Computed values

We ran DD-RSH-CAM on magnesium dicarbide (P42/mnm) and found that its calculated lowest direct band-to-band transition energy minus band gap in DD-RSH-CAM is 0.11 eV.
We ran r2SCAN on F7 Ge1 In1 (P-1) and found that its total magnetic moment per atom is 0.00 μB/atom.
When SiTeSe (Cc) is calculated with HSE06, the calculated band-gap energy is 2.25 eV.
We ran r2SCAN on I1 Pd5 Zn1 (P4/mmm) and found that its crystallographic density D_x is 9.92 g/cm3, its E_compound − E_competing phases is 108 meV per atom, its cohesive energy per atom is 3.48 eV/atom and its total DOS at the Fermi energy is 0.57 per eV per atom.
We ran r2SCAN on Al1 Ca2 O6 Sb1 (P21/c) and found that its elastic shear modulus is 106 GPa and its Young's modulus E is 267 GPa.
When Ag4 Au7 Pd1 (P-3m1) is calculated with r2SCAN, the bulk elastic modulus is 139 GPa.
When ZnGa2SnN4 (Pmn21) is calculated with r2SCAN, the electronic dielectric permittivity ε_el (r2SCAN meta-GGA) is 6.16.
We ran HSE06+D3 on Al2 Cs3 Sb1 Te3 (C2) and found that its total magnetic moment per atom is 0.00 μB/atom.
We ran HSE06 on Mg2HgS2Br2 (C2/m) and found that its total magnetic moment per atom is 0.00 μB/atom.
When B1 Co4 Y1 (P6/mmm) is calculated with r2SCAN, the bulk elastic modulus is 165 GPa.
As measured, CdIn2Te4 (I-4) has a band gap of 1.27 eV (optical absorption). When cadmium indium telluride (P-42m) is calculated with HSE06, the calculated band-gap energy is 1.53 eV.
When the (041) surface plane of Ge1 Sn2 Y1 (Cmcm) is calculated with the study of adsorption in HSE06 (starting from r2SCAN's structures), the O adsorption energy (HSE06) is -0.87 eV.